Calculated properties

| formula | space group | case | functional | remark | result | lab value |
|---|---|---|---|---|---|---|
| monoclinic Pb3S2I2 | C2/m | - | HSE06 | - | E_f -0.66 eV atom⁻¹ | - |
| tetragonal CdAlInS4 | I-4 | - | BLYP | - | E_f -0.84 eV atom⁻¹ | - |
| tetragonal LiCd2AlSe4 | I-4 | at a pressure of 2 GPa | PBEsol | - | lowest optical-branch frequency at the BZ center (negative for an imaginary mode) 43.89 1/cm; mean electronic dielectric constant ε_∞ 6.204; directionally averaged long-wavelength refractive index 2.491; birefringence (n_e − n_o) -0.038 | - |
| CaC2-type barium dioxide | - | ε_[100] = -2%, uniaxial | PBEsol | - | energy relative to the unstrained structure 2.185 meV atom⁻¹; σ_uniaxial (tensile > 0) -2.010 GPa | - |
| rhombohedral CdZn3GeO6 | R3m | - | HSE06 | - | theoretical band gap E_g 1.42 eV | - |
| monoclinic HfGe | P21/m | - | TM | - | N(E) within ~0.4 eV of E_F 0.354 states/eV per atom | - |
| trigonal Cu3Al3SeS5 | P31m | - | r2SCAN | - | E_f -0.80 eV atom⁻¹ | - |
| orthorhombic Bi2Se2Te | Immm | - | PBEsol | without LO-TO splitting | highest optical phonon frequency at Γ 144 1/cm | Bi2Se2Te (alloy, rhombohedral tetradymite, mixed Se/Te outer layers, R-3m): highest zone-centre phonon = 165 cm⁻¹ (Raman spectroscopy) |
| Tl2Al2SeTe3 | P3m1 | - | rVV10 | - | bulk modulus B_0 24 GPa | - |
| tetragonal SiSe2 (silicon(IV) selenide) | I-42d | at a pressure of 1.5 GPa | DD-RSH-CAM | - | theoretical band gap E_g 3.50 eV | SiSe2 (phase not stated) at ambient pressure: band gap = 2.4 eV |
| tetragonal SrCaLa4In2N2 | I4/mmm | ε_[110] = +3.6%, uniaxial | CHGNet 0.3.0 (machine-learned potential) | - | lowest optical-branch frequency at the BZ center (negative for an imaginary mode) -269.0 1/cm | - |
| monoclinic HgTeSeS | C2/m | - | MACE-MPA-0+D3(BJ) (machine-learned potential) | doubtful: it relaxed to a cell whose proportions differ from the given one's by over 8% | bulk modulus B_0 37 GPa | - |